Formula & Symmetry & System & measured & Functional & Remark & Result \\
\hline
orthorhombic ThPd(210) surface & Pnma, #62 & - & - & r2SCAN meta-GGA & on (210), with the saddle 0.08 eV below the gas & ΔE‡_diss from H$_2$(g) (r²SCAN) 0 eV \\
FeB-type YNi & - & - & - & r2SCAN meta-GGA & - & mass density 6.10 g/cm3; formation energy with respect to competing phases -27 meV atom⁻¹; atomization energy per atom 4.76 eV per atom; DOS(E$_F$) 0.70 per eV per atom \\
monoclinic CuBeGaSe$_3$ & Cm, #8 & neutral V$_{Cu}$ center, Cu-rich & - & r2SCAN meta-GGA & - & defect formation enthalpy ΔH$_f$ 0.11 eV \\
monoclinic Sc$_{16}$Ge$_{15}$MoO$_{56}$ & C2/m, #12 & - & - & r2SCAN meta-GGA & the magnetic order is undecided & total magnetic moment per atom 0.02 μB per atom \\
triclinic CaGe$_2$O$_5$ & - & - & volume 11.35 Å³/atom (diffraction) & r2SCAN meta-GGA & - & V/N 11.4 Å³/atom \\
monoclinic MgCd$_2$Te$_3$ & Cc, #9 & Hg$_{i}$ center & - & r2SCAN+rVV10, against HSE06's band edges & - & E$_C$ − E$_D$ 1.43 eV; depth of the deepest CTL from the closest band edge 0.72 eV \\
chalcopyrite silver gallium diselenide & - & - & band gap 1.77 eV (optical transmission edge) & an optimally tuned hybrid with spin-orbit coupling & - & theoretical band-gap energy 1.70 eV \\
tetragonal BeCdSn$_2$P$_4$(100) surface & I-4, #82 & - & - & the study of adsorption in HSE06 (starting from r2SCAN's structures) & - & DFT-HSE06 adsorption energy of atomic oxygen -0.84 eV; DFT-HSE06 adsorption energy of atomic sulfur -0.78 eV; HSE06 adsorption energy difference ΔE_O* − ΔE_S* -0.07 eV \\
orthorhombic YCu$_2$Al$_5$(103) surface & Immm, #71 & - & - & RPBE & - & chlorine adsorption energy calculated with the RPBE functional -1.387 eV \\
Sb2S & P-3m1 & - & - & r2SCAN+D4 & - & V/N 27.7 Å³/atom \\
tetragonal Ti$_2$WIn & P4/mmm, #123 & - & - & r2SCAN meta-GGA & - & V/N 17.4 Å³/atom \\
YInSe3 & R3m & - & - & HSE06 hybrid DFT & - & theoretical lowest direct bandgap 1.35 eV; theoretical electronic band gap E$_g$ with SOC included 1.20 eV; mass density 4.90 g/cm3; formation energy with respect to competing phases 27 meV atom⁻¹ \\
4H-niobium(IV) selenide & - & scheme: MBD-FI, parts: layers & - & HSE06 without dispersion (on r2SCAN+rVV10's structures) & - & exfoliation energy per unit area from dispersion-uncorrected HSE06 -2.0 meV/Å² \\
tetragonal Ru$_2$IrB$_2$(100) surface & P4/mbm, #127 & - & - & r2SCAN meta-GGA & - & specific surface energy 2.62 J m⁻² \\
triclinic Lu$_{24}$Cu$_7$TiO$_{48}$ & P1, #1 & - & - & r2SCAN+U & the magnetic order is undecided & total magnetic moment per atom 0.01 μB per atom \\
tetragonal HfNb$_4$Sb$_4$(120) surface & I4/m, #87 & - & - & DFT (PBEsol) & - & workfunction 4.59 eV \\